DFT (PBEsol) run on LiBiSe2 (No. 166) finished: volume = 23.4 Å3/atom
DFT-LDA run on B2NP (No. 187), pressure: 2 GPa finished: volume = 12.0 Å3/atom
DFT (PBEsol) run on Magnéli phase V5O9 (P-1) finished: volume = 9.8 Å3/atom; vs measured: volume = 9.99 Å³/atom (diffraction)
MACE-MPA-0 (machine-learned potential) run on rock-salt ScS (Fm-3m) finished: volume = 17.6 Å3/atom; vs measured: volume = 17.23 Å³/atom (diffraction)
r2SCAN meta-GGA run on Ti2IrNiSi2 (No. 31), (100)-plane biaxial strain: +3% finished: volume = 14.2 Å3/atom
SCAN run on kalsilite (KAlSiO4) (No. 173) finished: volume = 14.3 Å3/atom; vs measured: volume = 14.32 Å³/atom (diffraction)
PW91 run on BiTaO4 (No. 88) finished: volume = 14.0 Å3/atom; vs measured: BiTaO4 (Pnna): volume = 13.72 Å³/atom (diffraction)
DFT-LDA run on Li2HfO3 (C2/c) finished: volume = 9.5 Å3/atom